Computed values

When undoped MgMoO4 (C2/m) is measured, the band gap is 4.97 eV (single crystal, optical absorption edge). Calculations on an In dopant on a Mg site in wolframite-type MgMoO4 (1/4 substitution) with DD-r2SCANH yield a calculated widest band gap in the vicinity of the Fermi level of 2.585 eV, a calculated gap between the highest occupied and lowest unoccupied levels of 1.534 eV, a total spin magnetic moment of the cell of 0.999 μ_B and a max. atomic spin moment m_s of 0.757 μ_B. With PET-OMat-S (machine-learned potential), we obtain for Sc substituting for Ta (next to 12 Co and 4 Ta) in TiTa3Co8 in P-4m2 (1 in 6) a ΔE_sub of -0.12 eV. Calculations on the (001) face of Pd6Al5 in Immm, #71 (6.4 Å thin film) with r2SCAN+rVV10+SOC (remark: doubtful: it includes the strain energy of another functional's geometry) yield a surface energy of 1.58 J/m2. Calculations on the (100) face of TiAgIn in C2/m, #12 (14.3 Å thin film) with BEEF-vdW (remark: doubtful: it includes the strain energy of another functional's geometry) yield a surface energy of 1.16 J/m2. With DFT-PBEsol, we obtain for the neutral C vacancy (next to 2 Ti and 4 V) in TiVC in I-4m2, #119 (relative to the pure elements, supercell of 30 atoms) an energy of formation of 2.56 eV. In the lab, Bi2S3 (Pnma) shows a smallest direct gap of 1.7 eV (electrodeposited film). Calculations on Bi2S3 in R-3c, #167 with DFT-HSE06 yield a calculated min. direct gap of 2.027 eV. With SevenNet-0 (machine-learned potential), we obtain for BaCuSO in Pmmm, #47 an atomic volume of 20.0 Å^3/atom. With HISS, we obtain for the (100) face of TaSiP in P4/nmm, #129 (10.2 Å thin film) a calculated band-gap energy of 0.00 eV.